scheelite lithium lutetium fluoride by PBE0, of the electrons alone, at long wavelengths → birefringence 0.026, refractive index 1.481 [expt.: refractive index = 1.468 (scheelite, at 632.8 nm, in the basal plane, 300 K)]
Bi₁₂ZrO₂₀ sillenite by r²SCANh, of the electrons alone, at long wavelengths → birefringence 0.000, refractive index 2.324
Zn₂GeSiAs₄ [I4̄] by r²SCAN, of the electrons alone, at long wavelengths → birefringence 0.053, refractive index 3.479
Ca3InN3 [P63/m] by r²SCAN, of the electrons alone, at long wavelengths → birefringence 0.351, refractive index 2.580
Sc₂(SeO₃)₂(SeO₄) [P2₁/c] by r²SCANh, of the electrons alone, at long wavelengths → birefringence 0.155, refractive index 1.771
rutile titanium dioxide by r²SCAN, of the electrons alone, at long wavelengths → birefringence 0.231, refractive index 2.644 [expt.: size of the birefringence = 0.287 (rutile, mean value), refractive index = 2.903 (rutile, at 589 nm, higher of two principal indices)]
Ba₅As₂O₂ [P4/mmm] by r²SCAN, of the electrons alone, at long wavelengths → birefringence 0.069, refractive index 2.664
Cs4FeMo3O12 [Cc] by HSE06, on the structure from r²SCAN+U, of the electrons alone, at long wavelengths → birefringence 0.036, refractive index 1.705
Ba₂GdCu₃O₆ [P4/mmm] by HSE06, on the structure from r²SCAN+U, of the electrons alone, at long wavelengths → birefringence 0.182, refractive index 2.148
cubic strontium zirconate [Pm3̄m] by PBE0, of the electrons alone, at long wavelengths → birefringence 0.000, refractive index 1.991
ZnBeO₂ [Pna2₁] by r²SCANh, of the electrons alone, at long wavelengths → birefringence 0.029, refractive index 1.843
ZnIn₂SnP₄ [I4̄2m] by r²SCAN, of the electrons alone, at long wavelengths → birefringence 0.004, refractive index 3.185
Ba2ZnO3 [C2/c] by r²SCANh, of the electrons alone, at long wavelengths → birefringence 0.043, refractive index 1.958
Li2ZnGeS4 [I-4] by HSE06, of the electrons alone, at long wavelengths → birefringence 0.066, refractive index 2.107
stannite Cu2ZnGeS4 [I-42m] by HSE06, of the electrons alone, at long wavelengths → birefringence 0.090, refractive index 2.542 [expt.: Cu2ZnGeS4 (I-4): refractive index = 2.65 (at 886 nm, variable-angle spectroscopic ellipsometry)]
K₂Sn₂O₃ [I2₁3] by HSEsol, of the electrons alone, at long wavelengths → birefringence 0.000, refractive index 2.119
LiCrP2O7 [C2] by HSE06, on the structure from r²SCAN+U, of the electrons alone, at long wavelengths → birefringence 0.019, refractive index 1.750
Y3CoO6 [Cmc21] by HSE06, on the structure from r²SCAN, of the electrons alone, at long wavelengths → birefringence 0.116, refractive index 2.021
KLuO₂ [R3̄m] by r²SCANh, of the electrons alone, at long wavelengths → birefringence 0.129, refractive index 1.815
CsPbLaF₆ [I4mm] by PBE0, of the electrons alone, at long wavelengths → birefringence 0.034, refractive index 1.567
Na₂CoV₂O₇ [P4̄2₁m] by HSE06, on the structure from r²SCAN+U, of the electrons alone, at long wavelengths → birefringence 0.204, refractive index 1.765
Cu₃ScSe₃ [R3̄] by r²SCAN, of the electrons alone, at long wavelengths → birefringence 0.340, refractive index 3.459
CdAlSbTe [Pca2₁] by r²SCANh, of the electrons alone, at long wavelengths → birefringence 0.030, refractive index 2.870
Li2Cr2O7 [C2/c] by r²SCAN, of the electrons alone, at long wavelengths → birefringence 0.137, refractive index 1.812
InAl₂P₃ [Cc] by r²SCANh, of the electrons alone, at long wavelengths → birefringence 0.020, refractive index 2.774
BaV₄O₉ [P2/c] by HSE06, on the structure from r²SCAN+U, of the electrons alone, at long wavelengths → birefringence 0.299, refractive index 2.150
scheelite-type calcium molybdate [I4₁/a] by PBE0, of the electrons alone, at long wavelengths → birefringence 0.001, refractive index 1.872 [expt.: size of the birefringence = 0.011 (powellite, at 589 nm), refractive index = 1.974 (powellite, tetragonal, at 589 nm)]
Y₃GaS₆ [Cmc2₁] by r²SCAN, of the electrons alone, at long wavelengths → birefringence 0.062, refractive index 2.437
BaSb2O6 [P-31m] by PBE0, of the electrons alone, at long wavelengths → birefringence 0.125, refractive index 1.761
hexagonal perovskite Ba₅Nb₄O₁₅ by HSE06, of the electrons alone, at long wavelengths → birefringence 0.124, refractive index 2.089
Ca₂MoO₄ [Pbca] by HSE06, of the electrons alone, at long wavelengths → birefringence 0.147, refractive index 2.132
π-gadolinium borate [C2/c] by HSE06, on the structure from r²SCAN, of the electrons alone, at long wavelengths → birefringence 0.015, refractive index 1.821 [expt.: GdBO3 (phase not stated): refractive index = 1.822 (at 589 nm, middle principal value)]